First-principles data

When trigonal ordered Mg0.125Cd0.875Te (P3m1, no. 156) is calculated with HSE06, the computed minimum direct band gap is 1.752 eV.
When ZnIn2SiP4 (I-42m) is calculated with mTASK, the computed minimum direct band gap is 2.799 eV.
We ran TPSS on Ca2AgY (P4mm) and found that its formation enthalpy is -0.09 eV atom⁻¹.
When tetragonal NbYO4 (I41/a, no. 88) (+1.5% uniaxial strain along [001]) is calculated with GGA-PBEsol, the mean atomic volume is 12.2 Å³ per atom. In experiments on unstrained NbYO4 (C2/c), the volume is 12.22 Å³/atom (diffraction).